Benchmark for CsCl-type RuSi

Density: calculated: r2SCANh 8.77 g/cm³; r2SCAN+rVV10 8.72 g/cm³; GGA-PBEsol 8.7 g/cm³; HSEsol 8.92 g/cm³; LDA 8.85 g/cm³; r²SCAN 8.67 g/cm³; GGA-PBE 8.471 g/cm³ | experiment: 8.5 g/cm³ (β, B2)
Lattice constant a: calculated: GGA-PBEsol 2.91 Å; GGA-PBE 2.936 Å; LDA 2.893 Å; r²SCAN 2.915 Å | experiment: 2.9 Å (α, CsCl type); 2.913 Å (powder); 2.909 Å (CsCl type)